AlPtZr (space group P-62m), -2% [1-100] uniaxial strain / HSE12s+SOC / calculated band gap 0.00 eV
scrutinyite-type SnO<sub>2</sub>, -3% (100) biaxial strain / DFT (r2SCAN) / mean electron effective mass 0.22 electron masses [experiment: unstrained SnO2 (P42/mnm): electron mass = 0.3 m_e (density-of-states)]
PdFe<sub>3</sub>Ir<sub>3</sub> (space group Cmcm), under an applied pressure of 6 GPa / DFT (r2SCAN) / calculated band gap 0.00 eV
Zn<sub>17</sub>Y<sub>2</sub> (space group R-3m) / BEEF-vdW / volume 16.4 Å³ per atom [experiment: volume = 16.07 Å³/atom (diffraction)]
Ni<sub>3</sub>CoCaO<sub>8</sub> (space group R-3m) / DFT (PBEsol) (remark: without LO-TO splitting) / highest zone-center phonon frequency 608 cm⁻¹
AgAlF<sub>6</sub> (space group R-3), with the lattice vectors of RhAgF<sub>6</sub> / WC (remark: doubtful: a missing or small moment may come from starting with too little spin, or none) / density of states within about 0.2 eV of the Fermi level 1.300 states/eV per atom
Sn<sub>4</sub>Ru<sub>6</sub>Pd (space group P3m1), under an applied pressure of 9 GPa / DFT (r2SCAN) / density of states within about 0.4 eV of the Fermi level 0.695 states/eV per atom / spin polarisation near the Fermi level -13.40 % / largest spin moment on one atom 1.378 μB
IrPt<sub>7</sub> (space group Fm-3m) / hybrid DFT (HSE06) (remark: doubtful: it includes the strain energy of another functional's geometry) / formation energy 0.04 eV per atom
GaMg (space group C2/m), +1.6% [001] uniaxial strain / BEEF-vdW / volume 20.1 Å³ per atom [experiment: unstrained GaMg (I41/a): volume = 19.16 Å³/atom (diffraction)]
CoPd3Ni4 (space group I4/mmm) / PET-OMat-S (machine-learned potential) / elastic constant C44 107.2 GPa / Poisson's ratio (Hill average) 0.314 / longitudinal speed of sound in a polycrystal 5.299 km/s / transverse speed of sound in a polycrystal 2.759 km/s / elastic Debye temperature 395.0 K
Ag<sub>2</sub>Mg<sub>2</sub>Sr<sub>3</sub>P<sub>4</sub> (space group P-3m1) / DFT (PBEsol) / shear modulus (Hill average) 41.12 GPa / Young's modulus (Hill average) 100.8 GPa / elastic constant C11 132.2 GPa / elastic constant C12 44.91 GPa / elastic constant C13 30.59 GPa
In<sub>6</sub>Ag<sub>3</sub>Ni<sub>2</sub>Co (space group Pm) / DFT (PBEsol) / volume 17.7 Å³ per atom
C<sub>28</sub>H<sub>10</sub>F<sub>8</sub>Se<sub>4</sub> (space group P2<sub>1</sub>/c) / HSE06+D3 (remark: doubtful) / hole mass (harmonic mean over directions) 1.962 m_e
CH<sub>3</sub>Cl (space group Cmc2<sub>1</sub>), under an applied pressure of 3 GPa / r2SCAN+rVV10 / volume 9.5 Å³ per atom
TiNi2Al (space group Fm-3m) / PET-OMat-S (machine-learned potential) / volume 12.7 Å³ per atom
NiAlCl6 (space group C2/m) / hybrid DFT (HSE06) / largest spin moment on one atom 0.962 μB
Al<sub>3</sub>In<sub>5</sub>P<sub>4</sub>Sb<sub>4</sub> (space group R3m) / DFT-LDA / volume 27.2 Å³ per atom
Zr<sub>2</sub>Ba<sub>2</sub>N<sub>5</sub> (space group P4/mmm) / SG4 / formation energy -0.78 eV per atom
Ag<sub>2</sub>SiS<sub>3</sub> (space group P2<sub>1</sub>/c), +2% (001) biaxial strain / DFT (PBEsol) / mean electron effective mass 0.22 electron masses
C<sub>48</sub>H<sub>20</sub>I<sub>4</sub> (space group P-1) / PET-MAD-S 1.6+D3(BJ) (machine-learned potential) / lowest optical phonon at the zone centre (negative if imaginary) 18.99 cm⁻¹
C4H3F2N (space group Pbca) / r2SCAN+D3(BJ) / calculated band gap 3.79 eV
In<sub>2</sub>Sc<sub>2</sub>Al<sub>3</sub>N<sub>7</sub> (space group I4/mmm), +1.5% (001) biaxial strain / B1WC / calculated band gap 1.79 eV
MnO2 (space group Pnnm), +0.5% biaxial strain in the (001) plane / DFT (PBEsol) / lattice constant a 4.359 Å / lattice constant b 4.433 Å / lattice constant c 2.822 Å / density 5.295 g/cm³ / mean distance to the nearest neighbour 1.868 Å / shortest distance from Mn to its first shell of neighbours 1.868 Å [experiment: unstrained MnO2 (phase not stated): density = 5.03 g/cm³ (synthetic)]
CBrN (space group I4mm) / r2SCAN+D3(BJ) (remark: without LO-TO splitting) / highest zone-center phonon frequency 2240 cm⁻¹ [experiment: CBrN (Pmmn): highest zone-centre phonon = 2190 cm⁻¹ (polycrystal, 78 K, Raman)]
Ti3Mo4 (space group I4/mmm), -1.6% biaxial strain in the (001) plane / DFT (PBEsol) / density of states within about 0.2 eV of the Fermi level 1.040 states/eV per atom / energy relative to the unstrained cell 8.866 meV/atom / mean in-plane stress, positive in tension -5.853 GPa
NbAg<sub>3</sub>S<sub>3</sub>Te (space group R3m) / TASK / calculated band gap 1.93 eV
Co<sub>4</sub>P<sub>4</sub>Se<sub>3</sub>S (space group R3), +3% (11-20) biaxial strain / hybrid DFT (HSE06) / lattice constant c 9.866 Å / density 5.927 g/cm³ / mean distance to the nearest neighbour 2.260 Å / shortest distance from Se to its first shell of neighbours 2.269 Å / longest distance from Se to its first shell of neighbours 2.418 Å / strain normal to the (11-20) plane -1.149 %
TiCo<sub>2</sub>Mo (space group I4/mmm), under an applied pressure of 10 GPa / DFT (r2SCAN) / volume 12.2 Å³ per atom
Cu<sub>4</sub>Cd<sub>3</sub>Rh (space group I4/mmm) / MACE-MPA-0 (machine-learned potential) / shear modulus (Hill average) 33.74 GPa / Young's modulus (Hill average) 91.49 GPa / elastic constant C11 144.4 GPa / elastic constant C12 69.97 GPa / elastic constant C13 100.8 GPa / elastic constant C33 121.6 GPa
Pd<sub>2</sub>CaSrO<sub>6</sub> (space group Amm2), -0.8% [010] uniaxial strain / hybrid DFT (HSE06) / calculated band gap 2.21 eV
H<sub>4</sub>NiO<sub>2</sub>Br<sub>2</sub> (space group C2/m) / LDA+U / volume 12.1 Å³ per atom
Sc<sub>5</sub>SeO<sub>4</sub> (space group R-3m) / r2SCAN+D3(BJ)-ATM / volume 12.5 Å³ per atom